According to r2SCAN meta-GGA, CuPt2S4 (P2/m) has a volume of 18 Å³ per atom.
According to r2SCAN meta-GGA, Fe2CoGe (Pmmn) has a largest atomic magnetic moment of 2.78 μ_B, a magnetisation μ_0M of 1.68 T, an absolute DOS spin polarization at E_F of 35 % and a magnetic energy difference ΔE = E_other − E_FM (lowest-energy other order) of 54 meV per magnetic atom. Experiment gives Fe2CoGe (F-43m) a saturation moment per atom of 1.25 μB (polycrystal, 5 K, SQUID magnetometry at 5 T).
At the r2SCAN+rVV10 level, AuHf6Mo11O48 (P1) shows a calculated band gap of 1.1 eV.
According to r2SCAN, against HSE06's band edges, N on Se's site in Cu2MgSiSe3S (Cm) has an acceptor ionisation energy (E_A − E_V) of 0.56 eV and a deepest defect transition level, from the nearer of the VBM and CBM of 0.56 eV.
According to r2SCAN meta-GGA, CoTh3Te2 (Cmcm) (remark: the magnetic order is undecided) has a largest atomic magnetic moment of 0.12 μ_B, a magnetisation μ_0M of 0.00 T, an absolute DOS spin polarization at E_F of 0.00 % and a magnetic energy difference ΔE = E_other − E_FM (lowest-energy other order) of -2 meV per magnetic atom.
At the r2SCAN meta-GGA level, NdPt2Zn9 (I4_1/amd) (remark: 4f moments left out) shows a total magnetic moment per atom of 0.0 Bohr magnetons per atom.
According to r2SCAN+rVV10, antiperovskite La3InO has a mean linear thermal expansion coefficient at 300 K within the full quasi-harmonic approximation (r2SCAN) of 10.4 ×10⁻⁶ K⁻¹ and a proportion of the positive part of the thermal expansion coefficient α at 300 K cancelled by phonons with Grüneisen parameter γ < 0, from the r2SCAN functional of 0.00 %.
According to r2SCAN meta-GGA, ZrPd6Au (P4/mmm) has an elongation of the crystal's equilibrium form of 1.04, a degree of flatness of the equilibrium particle shape of 1, an average surface energy of the equilibrium crystal shape of 1.63 J m⁻², a nanoparticle formation energy (size 5 nm) of -0.294 eV per atom and a sphericity of the Wulff shape of 0.95.
According to r2SCAN+rVV10, a (1 0 2)-oriented Mg2CdZnSe4 surface (I-42m) has a VBM depth below vacuum of 6.2 eV.
According to r2SCAN+rVV10, Cd12Zn3PdTe16 (I-42m) has a heat of formation of -0.5 eV per atom.
According to r2SCAN meta-GGA, a (1 0 0)-oriented Mn3Pt7 surface (C2/m) has a WF of 4.5 eV.
According to r2SCAN meta-GGA, a dilute solid solution of gold in Co13Ga3 (Amm2) has a ΔH_sol(Au) of 0.75 eV, an E_sol(Au) at the solubility limit of 0.81 eV and a relaxation volume of the Au solute of 8.4 Å3.